DFT results

Mo<sub>3</sub>Ir (space group Pm-3n, #223) (at 5 gigapascals) was studied in AM05, where its D(E) averaged from about 0.2 eV below to about 0.2 eV above E<sub>F</sub> equals 1.071 states/eV per atom.
TiMo<sub>5</sub> (space group P4/mmm, #123) was studied in r²SCAN, where its crystallographic density D<sub>x</sub> equals 9.327 g/cc, its mean nearest-neighbour distance equals 2.715 angstrom, its unit cell dimension a equals 3.146 angstrom, its c-axis lattice parameter equals 9.493 angstrom and its Ti-site bond length averaged over the 8 nearest neighbours equals 2.755 angstrom.
AIS (space group P-4m2, #115) was studied in vdW-DF (remark: without LO-TO splitting), where its highest-frequency Γ mode without LO–TO splitting equals 263 cm-1.
Within PBEsol+SOC, Ni<sub>2</sub>In (space group Fd-3m, #227) (lattice parameters set to Cu<sub>2</sub>In values) is found to have a magnetic moment of 0.00 μ_B/atom.
Within HISS, Ge<sub>13</sub>C (space group I-4m2, #119) (+2% (001) biaxial strain, out-of-plane dimension fixed) (remark: doubtful) is found to have a theoretical min. direct gap of 0.329 eV.
N<sub>2</sub>H<sub>8</sub>AtCl (space group F-43m, #216) (at 6 gigapascals) was studied in r²SCAN+D3(BJ) (remark: without LO-TO splitting), where its highest-frequency Γ mode without LO–TO splitting equals 3225 cm-1.
molybdenum diarsenide (space group C2/m, #12) was studied in PET-OMAD-S (machine-learned potential), where its Hill shear modulus equals 83.83 GPa, its VRH-averaged elastic modulus E equals 210.6 GPa, its Poisson's ratio ν<sub>H</sub> in the Hill approximation equals 0.256, its polycrystalline longitudinal elastic wave velocity v<sub>l</sub> equals 5.577 km s⁻¹, its transverse sound velocity v<sub>t</sub> of the polycrystalline aggregate equals 3.192 km s⁻¹ and its Debye characteristic temperature from elastic data equals 414.4 K.
ZrCoSi2 (space group R-3m) was studied in HSEsol, where its theoretical E<sub>gap</sub> equals 0.00 eV.
In the lab, LaNi2P2 (I4/mmm) shows a volume of 15.47 Å³/atom (diffraction). LaNi<sub>2</sub>P<sub>2</sub> (space group I4/mmm, #139) was studied in MACE-MPA-0 (machine-learned potential), where its mean atomic volume equals 15.3 A^3/atom.
Within HSE12s, Li<sub>3</sub>ClI<sub>2</sub> (space group Imm2, #44) (-0.75% equibiaxial strain in (001)) is found to have a theoretical E<sub>gap</sub> of 5.16 eV.
Within GGA-PBEsol, Sc<sub>2</sub>InYN<sub>4</sub> (space group R-3m, #166) is found to have a crystallographic density D<sub>x</sub> of 5.900 g/cc, a mean nearest-neighbour distance of 2.284 angstrom, a unit cell dimension a of 3.279 angstrom, a c-axis lattice parameter of 31.71 angstrom and an Y-site bond length averaged over the 6 nearest neighbours of 2.373 angstrom.
Within PET-OMat-S (machine-learned potential), Ca<sub>2</sub>AuCu<sub>3</sub> (space group Cm, #8) is found to have a lowest zone-centre optic mode frequency (negative when imaginary) of 71.55 cm-1.
Within GGA-PBEsol, Nb5Ru (space group P4/mmm) is found to have an electron-phonon resistivity at 300 K of 11.4 uOhm cm.
AuMg<sub>3</sub>Zn<sub>2</sub> (space group Amm2, #38) was studied in GGA-PBEsol, where its D(E) averaged from about 0.2 eV below to about 0.2 eV above E<sub>F</sub> equals 0.239 states/eV per atom, its Hill shear modulus equals 34.93 GPa, its VRH-averaged elastic modulus E equals 89.56 GPa, its Poisson's ratio ν<sub>H</sub> in the Hill approximation equals 0.282, its polycrystalline longitudinal elastic wave velocity v<sub>l</sub> equals 4.205 km s⁻¹ and its transverse sound velocity v<sub>t</sub> of the polycrystalline aggregate equals 2.317 km s⁻¹.
Within HSE06, In<sub>3</sub>AlP<sub>2</sub>Sb<sub>2</sub> (space group P3m1, #156) is found to have a theoretical E<sub>gap</sub> of 0.00 eV.
B5P2AsBi2 (space group C2) (at 5 GPa) was studied in r²SCAN, where its static relative permittivity equals 12.3.